First-principles data

HSE06@PBE run on rock-salt magnesium monosulfide finished: theoretical band gap = 3.90 eV
HSE06 run on CdP4 (cadmium tetraphosphide) (P2_1/c), (010) face, 7.7 Å film (remark: doubtful: the cells may differ in a second way, such as a distortion that only some of them made, so their differences needn't come from the stated change) finished: theoretical band gap = 1.11 eV; vs experimental value: bulk CdP4 (monoclinic, P21/c): optical gap 1.0 eV (polycrystal, 300 K, optical absorption edge)
PW91 run on CuPt-ordered Ga2PAs (R3m), point defect V(P)^×, 28-atom cell, from the pure elements (remark: doubtful: it includes the strain energy of another functional's geometry) finished: formation energy = 3.15 eV
PBE run on β-gallia (C2/m), (100) face, 11.9 Å film finished: conduction band minimum below the vacuum level = 4.73 eV; vs experimental value: electron affinity 4 eV (single crystal, (100) face, photoemission spectroscopy)
LDA run on half-Heusler TiPtGe (F-43m), (110) surface, 8.3 Å film (remark: doubtful: the gap is so narrow that the bands may be crossed or inverted) finished: theoretical minimum vertical band gap = 0.063 eV
PBE run on R8 elemental silicon (R-3), point defect As(Si) (site 2 of 2), 1 in 32 (remark: doubtful) finished: substitutional energy = 0.49 eV
vdW-DF-cx run on t-hafnium dioxide, (100) face, 5.3 Å film finished: theoretical minimum vertical band gap = 2.660 eV; vs experimental value: bulk HfO2 (monoclinic, P21/c): smallest direct gap 5.61 eV (powder, 300 K, diffuse reflectance)
PBE run on NbMoN2 (P-6m2), (11-20) face, 5.9 Å film finished: work function = 3.70 eV
r²SCAN run on post-perovskite calcium iridate, point defect F(O) (5-fold site), 1 in 18 finished: substitutional energy = -0.78 eV
PBEsol run on HgZn5S3Se3 (P3m1), point defect Al(Zn) (site 1 of 5), 1 in 15 finished: substitutional energy = 0.72 eV
PBE+D3(BJ) run on 2H beta-gallium monoselenide, 2D form, 4 layers finished: VBM depth below vacuum = 5.22 eV; vs experimental value: GaSe (phase not stated): ionisation energy 5.4 eV
PET-OMAD-S (machine-learned potential) run on W2GeSi3 (Cmmm), (010) face, 7.9 Å film finished: surface energy = 2.19 J m⁻²
revPBE run on B2 cobalt monoaluminide, (110) face, 6.0 Å film (remark: doubtful: it includes the strain energy of another functional's geometry) finished: surface energy = 2.02 J m⁻²
PBEsol run on RhCo2 (Immm), (010) face, 7.2 Å film finished: D(E) averaged from about 0.2 eV below to about 0.2 eV above EF = 1.472 states/eV per atom, spin polarization near EF = -50.67 %, largest single-site spin moment (m_max) = 1.916 μ_B
LDA run on rhombohedral chromic chloride, 2D form, 2 layers finished: conduction band minimum below the vacuum level = 5.18 eV
PBE run on IrSn4 (Ccce), (110) face, 11.3 Å film finished: work function = 4.13 eV
rSCAN run on BiSbSeTe2 (C2/m), 2D form, 2 layers finished: theoretical band gap = 0.59 eV
r²SCAN run on ε-FeSi (P213), (001) surface, 4.4 Å film finished: largest single-site spin moment (m_max) = 2.585 μ_B
PBEsol run on TaNbC2 (P4/mmm), (110) face, 4.4 Å film finished: D(E) averaged from about 0.2 eV below to about 0.2 eV above EF = 0.356 states/eV per atom
r2SCAN+D3(BJ) run on Sn2GeSiO8 (P2), point defect In(Ge), 1 in 4 (remark: doubtful: it includes the strain energy of another functional's geometry) finished: substitutional energy = 3.08 eV
SevenNet-l3i5 (machine-learned potential) run on BaCaTi2O6 (Amm2), point defect F(O) (3-fold site), 1 in 18 finished: substitutional energy = -0.53 eV
PBE run on Na2Te (disodium telluride) (Pnma), (010) face, 7.2 Å film finished: surface energy = 0.31 J m⁻²
HSE06@PBE run on GaAl4Sb5 (Imm2), (010) face, 10.9 Å film finished: theoretical band gap = 1.12 eV; vs experimental value: Al0.8Ga0.2Sb (alloy, F-43m): band gap 1.49 eV (300 K, cast ingot, p-type 8.6e17 to 2.8e18 cm-3, optical)
PBEsol run on La6Ag2SiGeS14 (P3) finished: harmonic average of the effective mass of holes over crystal directions = 1.096 m₀, E_mix (ref. La3AgSiS7 and La3AgGeS7, both P63) = 0.171 meV/atom
PBEsol run on InGaP2 (R3m), point defect Pb(In) (site 1 of 2), 1 in 8 finished: lattice parameter along the a axis = 4.018 Å, c = 39.54 Å, mean distance between the dopant and its 4 nearest neighbours = 2.622 Å, ΔV/V (per-atom volumes) = 1.478 %
HSE06 run on CuPt-ordered GaAlAs2 (R3m), (11-20) surface, 6.1 Å film finished: conduction band minimum below the vacuum level = 4.69 eV
LDA run on NiAl5 (C2/m), (100) face, 6.7 Å film finished: surface energy = 1.02 J m⁻²
PET-OMat-S (machine-learned potential) run on PtNiSi2 (P4mm) finished: formation energy = -0.48 eV/atom
LDA run on TaSe2 (tantalum(IV) selenide) (P6_3/mmc) finished: D(E) averaged from about 0.2 eV below to about 0.2 eV above EF = 0.793 states/eV per atom
PBE run on SnGeO4 (Cmmm), point defect In(Ge), 1 in 4 finished: lattice parameter along the a axis = 6.684 Å, length of lattice vector b = 6.706 Å, c = 3.132 Å, mean distance between the dopant and its 6 nearest neighbours = 2.154 Å, ΔV/V (per-atom volumes) = 4.886 %
PBE run on Cd2PI (P3m1), (11-20) face, 10.9 Å film finished: conduction band minimum below the vacuum level = 3.93 eV
PBE run on HfRuTiN3 (Imm2) (remark: doubtful: it includes the strain energy of another functional's geometry) finished: formation energy = -0.98 eV/atom